* Mn2IrCu (space group C2/m): revPBE max. atomic spin moment ms 2.704 μ_B
* ordered Zr0.5Hf0.5O2 (space group P-4m2), +1.2% [110] uniaxial strain: PET-OMat-S (machine-learned potential) E(ε) − E(0) 2.005 meV atom⁻¹, uniaxial stress σ (positive in tension) 4.760 GPa
* Cr6RuIrN2 (space group P4/mmm): DFT-LDA computed band-gap energy 0.0 eV
* cadmium(II) chloride (CdCl2) (space group R-3m), under biaxial strain of +2% in the (0001) plane: MACE-MPA-0+D3(BJ) (machine-learned potential) E(ε) − E(0) 3.744 meV atom⁻¹, half-trace of the in-plane stress tensor (compression negative) 1.174 GPa
* α-cristobalite GeO2 (space group P41212): SCAN conduction-band effective mass 0.44 m_e
* Na2HgO2 (space group I4/mmm), +1.6% biaxial strain in the (001) plane: WC computed band-gap energy 1.7 eV
* pyrite-type iron ditelluride: DFT-LDA D(E) averaged from about 0.4 eV below to about 0.4 eV above EF 0.368 states/eV per atom, energy difference ΔE with respect to the Pnnm phase 50.89 meV atom⁻¹
* GaScBN3 (space group P3m1): DFT-LDA average volume per atom 10 Å^3/atom
* Ti2NbCN2 (space group P-3m1), -3% biaxial strain in the (0001) plane: MACE-MPA-0 (machine-learned potential) average volume per atom 10 Å^3/atom
* β-silver tetraiodomercurate(II): DFT (PBE) computed Eg (direct) 1.233 eV [lab value: Ag2HgI4 (I-4): band gap 2.45 eV (nanostructure, diffuse reflectance)]
* Sc3Y2Al3N8 (space group Cm): MACE-MPA-0 (machine-learned potential) ΔEf -1.5 eV/atom
* HfSn4S8Se2 (space group P3m1): PET-MAD-S 1.6+D3(BJ) (machine-learned potential) C44 9.09 GPa
* ordered In0.5Al0.5P (space group P3m1), using the InAlAs2 cell parameters: PBEsol+D3(BJ) arithmetic mean of the Voigt and Reuss shear moduli 36.27 GPa, polycrystalline Young's modulus (Hill) 86.99 GPa, C11 99.78 GPa, C12 26.63 GPa, C13 16.06 GPa
* CdCl2-type cobalt dichloride (space group R-3m), under biaxial strain of -1.5% in the (0001) plane: rev-vdW-DF2 magnetic moment 1.0 Bohr magnetons per atom
* GeSi2O6 (space group C222), under biaxial strain of +2.4% in the (100) plane: rigid-ion Morse (force field) E(ε) − E(0) 10.32 meV atom⁻¹, half-trace of the in-plane stress tensor (compression negative) 4.639 GPa
* Ba3ZrPb2O9 (space group P4/mmm): DFT (PBEsol) average volume per atom 15 Å^3/atom
* Pb2TiSnO6 (space group P4/mmm): SevenNet-l3i5+D3(BJ) (machine-learned potential) C44 79.31 GPa, Hill-averaged Poisson ratio 0.274, polycrystalline longitudinal sound velocity 5.634 km/s, shear sound speed (polycrystalline) 3.142 km/s, Debye temperature derived from elastic moduli 442.6 K
* BaSrF4 (space group Fd-3m): SevenNet-0+D3(BJ) (machine-learned potential) arithmetic mean of the Voigt and Reuss shear moduli 23.70 GPa, polycrystalline Young's modulus (Hill) 62.92 GPa, Γ-point frequency of the computational cell's topmost phonon branch 322.0 cm^-1, ΔE relative to the R-3m configuration 0.563 meV atom⁻¹, Hill-averaged Poisson ratio 0.327, polycrystalline longitudinal sound velocity 4.533 km/s
* SnTiS2Se2, two-dimensional structure: DFT (PBEsol) (remark: doubtful) E_vac − EF 6.0 eV
* InAlSb2 (space group P-4m2): DFT (PBEsol) average volume per atom 32 Å^3/atom
* Bi2RuFeO6 (space group R3): DFT (PBE) (remark: not the ground state; doubtful) spin polarization P close to the Fermi level 35.58 %
* Pb2BiTaO6 (space group Pmm2): rev-vdW-DF2 (remark: doubtful) direction-averaged hole mass mh (harmonic mean) 1.367 m_e
* hexagonal mercury oxide, under biaxial strain of +0.75% in the (0001) plane: MACE-MPA-0+D3(BJ) (machine-learned potential) average volume per atom 17 Å^3/atom [lab value: unstrained HgO (Imm2): volume 16.13 Å³/atom (diffraction)]
* MnCo (space group Pm-3m), -1.5% biaxial strain in the (111) plane: PET-OMat-S (machine-learned potential) average volume per atom 11 Å^3/atom